Simulation summary

[r²SCAN] scheelite-type NaO4I (001) surface (I41/a), film 5.9 angstroms in thickness: γ_surf = 0.25 J/m2
[PBE] W2Mo3, (100)-cut slab, approx. thickness: 13 Å, orientation: {211} (parent cubic basis): WF = 4.11 eV
[LDA] WTe2 (Pmn21), sheet, 2 layers (remark: doubtful: the result may have an error that comes from the set-up or the analysis): WF = 4.65 eV; vs measured: WTe2 (Pmn21): work function 4.9 eV ((001) face, laser ARPES)
[MACE-MPA-0 (machine-learned potential)] orthorhombic NiP (010) surface (Pbca), film 3.4 angstroms in thickness: γ_surf = 0.70 J/m2
[PET-MAD-S 1.6 (machine-learned potential)] LiAgF2 (R-3m): volume = 12.0 A^3/atom
[PBE] hexagonal Sr6GaN5 (P63/mcm), point defect C_N (3-fold site), 1 out of 10 (remark: doubtful): calculated largest energy gap near the Fermi level = 0.414 eV
[PBEsol] gamma-TiCu (P4/nmm), (001) surface, 11.7 Å film: WF = 4.26 eV
[PBEsol] MnO2, (100)-cut slab, approx. thickness 9 Å, S instead of the outermost O: total magnetic moment per atom = 1.00 μ_B/atom